BeCu<sub>2</sub>PbTe<sub>4</sub> (beryllium copper lead telluride) (I-4) by PET-OMat-S (machine-learned potential) -> volume 28.3 Å³/atom
MgAs<sub>2</sub>O<sub>6</sub> (P-31m) by HSE06+BSE -> n at 589 nm including e–h interaction 1.913
Pb<sub>2</sub>CdSnSe<sub>4</sub> (lead cadmium tin selenide) (R3m), uniaxial strain ∥ [0001]: +1.6%, transverse dimensions constant by r²SCAN -> calculated E<sub>g</sub> 0.60 eV
La<sub>2</sub>N (lanthanum nitride) (P4/mmm), keeping the La<sub>2</sub>O lattice by HSE06 -> calculated E<sub>g</sub> 0.00 eV
intermetallic Ta<sub>2</sub>CrIr (P4/mmm), (001) in-plane biaxial strain of -3.6%, no out-of-plane cell relaxation by PBEsol -> electronic DOS in a window of about ±0.2 eV centered on the Fermi energy 0.570 states/eV per atom, mean Fermi speed 4.138 10⁵ m/s, energy relative to the unstrained structure 69.46 meV/atom, average in-plane normal stress (+ tensile, − compressive) -22.64 GPa
Y<sub>3</sub>PTe<sub>2</sub> (P-3m1) by PBEsol (remark: without LO-TO splitting) -> ω<sub>max</sub>(Γ) 303 1/cm
intermetallic Pt<sub>3</sub>Au<sub>2</sub> (P-3m1) by PET-OMAD-S (machine-learned potential) -> lowest ω<sub>opt</sub>(Γ) (< 0 if imaginary) 26.44 1/cm
YWO4 (Cmmm), on the lattice of ScWO4 by r²SCAN -> electronic DOS in a window of about ±0.2 eV centered on the Fermi energy 0.241 states/eV per atom
MgSO4 (I-4), -1% uniaxial strain along [001] by PBEsol -> volume 17.3 Å³/atom; vs expt.: unstrained MgSO4 (Pnma): volume 11.35 Å³/atom (diffraction)
BiSbSeTe<sub>2</sub> (R-3m) by rVV10 (remark: without LO-TO splitting) -> ω<sub>max</sub>(Γ) 164 1/cm
GaAlSb<sub>2</sub> (gallium aluminum antimonide) (P3m1), +1% uniaxial strain parallel to [0001] by WC -> energy relative to the unstrained structure 0.842 meV/atom, uniaxial stress (+ tensile, − compressive) 1.006 GPa
intermetallic Sr<sub>3</sub>Zn<sub>4</sub> (Immm) by HSE06 -> formation energy per atom -0.18 eV/atom